PBE+D3(BJ) run on ordered GaSe0.5S0.5 (space group R3m, #160) finished: shear modulus (Hill average) = 21.50 GPa, Young's modulus (Hill average) = 52.90 GPa, elastic constant C11 = 102.5 GPa, elastic constant C12 = 26.05 GPa, elastic constant C13 = 11.15 GPa
PBEsol run on ordered Si0.5Ge0.5 (space group P3m1, #156) finished: shear modulus (Hill average) = 56.75 GPa, Young's modulus (Hill average) = 138.2 GPa, elastic constant C11 = 168.2 GPa, elastic constant C12 = 45.93 GPa, elastic constant C13 = 29.28 GPa
SevenNet-l3i5 (machine-learned potential) run on cubic TiC finished: shear modulus (Hill average) = 167.3 GPa, Young's modulus (Hill average) = 402.7 GPa, elastic constant C11 = 491.7 GPa, elastic constant C12 = 94.09 GPa, elastic constant C44 = 149.0 GPa, Poisson's ratio (Hill average) = 0.204 [experimental value: shear modulus 186 GPa (single crystal, 298 K, carbon-deficient, C/Ti 0.91), Young's modulus 448 GPa (bulk value), C11 500 GPa (cubic, single crystal, 298 K), C12 110 GPa (single crystal), C44 175 GPa, Poisson's ratio 0.188 (NaCl type, ceramic, 296 K, hot pressed, porosity below 2%)]
MACE-MPA-0+D3(BJ) (machine-learned potential) run on ordered InTe0.25Se0.5S0.25 (space group P3m1, #156) finished: shear modulus (Hill average) = 12.19 GPa, Young's modulus (Hill average) = 31.50 GPa, elastic constant C11 = 57.19 GPa, elastic constant C12 = 21.95 GPa, elastic constant C13 = 11.65 GPa, elastic constant C33 = 33.97 GPa
PBE+D3(BJ) run on Ag2CuBr3 (space group P-3m1, #164) (remark: doubtful: the cell is unstable against strain in DFT) finished: shear modulus (Hill average) = 7.33 GPa, Young's modulus (Hill average) = 20.96 GPa, elastic constant C11 = 58.83 GPa, elastic constant C12 = 41.97 GPa, elastic constant C13 = 47.08 GPa, elastic constant C33 = 63.35 GPa
PET-OMAD-S+D3(BJ) (machine-learned potential) run on As3InS3Se3 (space group R3m, #160) finished: shear modulus (Hill average) = 26.68 GPa, Young's modulus (Hill average) = 68.19 GPa, elastic constant C11 = 104.5 GPa, elastic constant C12 = 41.04 GPa, elastic constant C13 = 31.55 GPa, elastic constant C33 = 61.88 GPa
r²SCAN run on ordered Sn0.125Ge0.125Si0.75 (space group R3m, #160) finished: shear modulus (Hill average) = 58.79 GPa, Young's modulus (Hill average) = 143.2 GPa, elastic constant C11 = 169.9 GPa, elastic constant C12 = 46.34 GPa, elastic constant C13 = 37.69 GPa
r²SCAN run on B1 InN finished: shear modulus (Hill average) = 108.8 GPa, Young's modulus (Hill average) = 274.0 GPa, elastic constant C11 = 296.4 GPa, elastic constant C12 = 135.7 GPa, elastic constant C44 = 133.4 GPa
MACE-MPA-0 (machine-learned potential) run on CaZnO2 (space group P-6m2) finished: shear modulus (Hill average) = 34.12 GPa, Young's modulus (Hill average) = 91.88 GPa, elastic constant C11 = 136.5 GPa, elastic constant C12 = 103.2 GPa, elastic constant C13 = 62.44 GPa, elastic constant C33 = 168.3 GPa
PET-MAD-S 1.6 (machine-learned potential) run on ordered In0.5Ga0.25Al0.25Sb (space group P3m1, #156) finished: shear modulus (Hill average) = 23.98 GPa, Young's modulus (Hill average) = 61.29 GPa, elastic constant C11 = 80.55 GPa, elastic constant C12 = 31.48 GPa, elastic constant C13 = 23.62 GPa, elastic constant C33 = 95.79 GPa
PBE run on cubic perovskite PbSnO3 finished: shear modulus (Hill average) = 79.68 GPa, Young's modulus (Hill average) = 202.0 GPa, elastic constant C11 = 260.8 GPa, elastic constant C12 = 87.15 GPa, elastic constant C44 = 75.25 GPa
PET-MAD-S 1.6 (machine-learned potential) run on SnGe (space group P63mc) finished: shear modulus (Hill average) = 27.33 GPa, Young's modulus (Hill average) = 69.54 GPa, elastic constant C11 = 90.04 GPa, elastic constant C12 = 37.72 GPa, elastic constant C13 = 23.82 GPa, elastic constant C33 = 106.9 GPa
PET-OMat-S (machine-learned potential) run on BaCdOSe (space group Cmcm) finished: shear modulus (Hill average) = 18.29 GPa, Young's modulus (Hill average) = 48.27 GPa
Stillinger-Weber (force field) run on ordered Cd0.25Zn0.75Se0.5Te0.5 (space group Pm, #6) finished: shear modulus (Hill average) = 28.52 GPa, Young's modulus (Hill average) = 74.65 GPa, Poisson's ratio (Hill average) = 0.309, longitudinal speed of sound in a polycrystal = 4.286 km/s, transverse speed of sound in a polycrystal = 2.254 km/s, elastic Debye temperature = 251.1 K
GFN1-xTB (tight binding) run on ordered GaP0.6As0.4 (space group R3m, #160) finished: shear modulus (Hill average) = 35.14 GPa, Young's modulus (Hill average) = 89.07 GPa, elastic constant C11 = 115.9 GPa, elastic constant C12 = 42.04 GPa, elastic constant C13 = 33.65 GPa, elastic constant C33 = 123.9 GPa
LDA run on rock-salt SnS finished: shear modulus (Hill average) = 34.31 GPa, Young's modulus (Hill average) = 87.83 GPa, elastic constant C11 = 167.3 GPa, elastic constant C12 = 16.14 GPa, elastic constant C44 = 18.93 GPa, Poisson's ratio (Hill average) = 0.280 [experimental value: SnS (Pnma): shear modulus 14.5 GPa (ultrasonic pulse echo), Young's modulus 39.6 GPa (ultrasonic pulse echo), Poisson's ratio 0.251 (polycrystal, 97% dense, ultrasonic longitudinal and transverse speeds)]
PBEsol run on ordered Cd0.5Mg0.5Te (space group P3m1, #156) finished: shear modulus (Hill average) = 12.26 GPa, Young's modulus (Hill average) = 33.26 GPa, elastic constant C11 = 56.59 GPa, elastic constant C12 = 32.90 GPa, elastic constant C13 = 26.74 GPa
PET-OMat-S (machine-learned potential) run on CdCu2O3 (space group I-4m2, #119) finished: shear modulus (Hill average) = 27.70 GPa, Young's modulus (Hill average) = 76.21 GPa, elastic constant C11 = 215.2 GPa, elastic constant C12 = 106.5 GPa, elastic constant C13 = 97.73 GPa, elastic constant C33 = 84.02 GPa
rVV10 run on ordered Sn0.5Ge0.5O (space group P4/nmm, #129) finished: shear modulus (Hill average) = 20.02 GPa, Young's modulus (Hill average) = 51.97 GPa, elastic constant C11 = 95.80 GPa, elastic constant C12 = 92.90 GPa, elastic constant C13 = 14.37 GPa
PET-OMat-S (machine-learned potential) run on TiRhAl2 (space group R-3m, #166) finished: shear modulus (Hill average) = 40.31 GPa, Young's modulus (Hill average) = 108.5 GPa, elastic constant C11 = 184.5 GPa, elastic constant C12 = 51.39 GPa, elastic constant C13 = 93.78 GPa, elastic constant C33 = 235.2 GPa
MACE-MPA-0 (machine-learned potential) run on Ga3Al4P4As3 (space group R3m, #160) finished: shear modulus (Hill average) = 40.51 GPa, Young's modulus (Hill average) = 104.9 GPa, elastic constant C11 = 149.4 GPa, elastic constant C12 = 59.36 GPa, elastic constant C13 = 48.46 GPa, elastic constant C33 = 153.3 GPa
MACE-MPA-0 (machine-learned potential) run on HfZr2Si3C6 (space group P31m) finished: shear modulus (Hill average) = 39.78 GPa, Young's modulus (Hill average) = 110.3 GPa, elastic constant C11 = 233.0 GPa, elastic constant C12 = 131.7 GPa, elastic constant C13 = 122.3 GPa, elastic constant C33 = 236.3 GPa
MACE-MPA-0 (machine-learned potential) run on RuNi2Co3 (space group P3m1, #156) finished: shear modulus (Hill average) = 98.97 GPa, Young's modulus (Hill average) = 255.8 GPa, elastic constant C11 = 365.2 GPa, elastic constant C12 = 160.7 GPa, elastic constant C13 = 106.0 GPa, elastic constant C33 = 372.8 GPa
MACE-MPA-0 (machine-learned potential) run on ScN (space group F-43m), on the lattice of InN finished: shear modulus (Hill average) = 38.29 GPa, Young's modulus (Hill average) = 100.8 GPa, elastic constant C11 = 126.4 GPa, elastic constant C12 = 73.71 GPa, elastic constant C44 = 49.20 GPa, Poisson's ratio (Hill average) = 0.316